Simulation summary

[MACE-MPA-0 (machine-learned potential)] InZnHf (P63/mmc, no. 194): average volume per atom = 19.1 Å^3/atom
[DFT (LDA)] ordered CaSn0.5Ge0.5P2 (I-4, no. 82): average volume per atom = 23.4 Å^3/atom
[hybrid DFT (HSE06)] TiScN (P-6m2, no. 187): average volume per atom = 13.8 Å^3/atom
[hybrid DFT (HSE06)] β-cristobalite-type germanium dioxide (I-42d, no. 122), ε_[001] = -1.2%, uniaxial: average volume per atom = 16.5 Å^3/atom [expt.: unstrained GeO2 (P42/mnm): volume 9.21 Å³/atom (diffraction)]
[DFT (r2SCAN)] Ta2C (P-31m): average volume per atom = 13.8 Å^3/atom [expt.: Ta2C (P-3m1): volume 13.77 Å³/atom (293 K, diffraction)]
[DFT (PBEsol)] In7As2Sb5 (R3m, no. 160): average volume per atom = 32.8 Å^3/atom
[DFT (PBEsol)] IrLiRb2I6 (P-3m1, no. 164), 1 GPa: average volume per atom = 34.4 Å^3/atom
[PET-MAD-S 1.6 (machine-learned potential)] ordered In0.4Ga0.6As0.4Sb0.6 (Imm2, no. 44): average volume per atom = 28.7 Å^3/atom